DFT results

EAM (force field) gives tetragonal Fe₂Co₃Ni₃ (P-4m2, No. 115) a bulk modulus B0 of 160 GPa.
DFT-PBEsol gives cubic tetrairon nitride (Pm-3m, No. 221) a bulk modulus B0 of 158 GPa. In experiments on Fe4N (Pm-3m), the bulk modulus is 144.4 GPa (cubic, powder, 300 K, synchrotron XRD in diamond anvil cell).